PbPS$_3$, 2D sheet, +2% in-plane biaxial strain
functional: LAK
ionization potential: 6.5 eV

CuAu-ordered GaAlAs2 (P-4m2), +2% biaxial strain in the (001) plane
functional: WC
calculated smallest direct gap: 0.507 eV

Ag$_2$MgHgAs$_2$S$_6$ (No. 1), +1.5% axial strain along [100] at fixed cross-section
functional: r²SCAN
electron effective mass: 0.52 m_e

potassium hexachlorostannate (No. 225), uniaxially strained by +1.2% along [110]
functional: PET-MAD-S 1.6 (machine-learned potential)
volume: 28 Å³/atom
experimental value: unstrained K2SnCl6 (Fm-3m): volume = 27.64 Å³/atom (diffraction)

Zn$_2$SbBr (No. 156)
functional: vdW-DF-cx
density of states within about 0.2 eV of the Fermi level: 0.159 states/eV per atom
mean Fermi velocity: 3.590 10⁵ m/s

ZrSSe (No. 156)
functional: optB88-vdW
calculated band gap: 0.6 eV
experimental value: ZrSSe (P-3m1): band gap = 1.46 eV (single crystal, n-type, approximate)

HfSi$_5$C$_6$ (No. 156)
functional: PET-OMat-S (machine-learned potential)
volume: 11 Å³/atom

CuAu-type MgIn, +2% biaxial strain parallel to (110), zero out-of-plane strain
functional: AM05
lowest optical phonon at the zone centre (negative if imaginary): 128.7 cm⁻¹

strontium stannate (No. 74), (001) in-plane biaxial strain of -1.5%
functional: rigid-ion Morse (force field)
volume: 13 Å³/atom
experimental value: unstrained SrSnO3 (Pnma): volume = 13.13 Å³/atom (diffraction)

MgCuP (No. 62), under +4.5% shear between [100] and [001]
functional: r²SCAN
calculated band gap: 0.2 eV

RbAgCoO$_2$ (No. 66)
functional: PBE+U
calculated gap between filled and empty bands at the mesh's k-points, which can be wider than the band gap (0 if under 0.1 eV): 0.17 eV

Ti$_8$C$_5$ (No. 166), uniaxially strained by -1.5% along [0001]
functional: GGA-PBE
density of states within about 0.4 eV of the Fermi level: 0.505 states/eV per atom
energy relative to the unstrained cell: 2.410 meV/atom
uniaxial stress, positive in tension: -4.160 GPa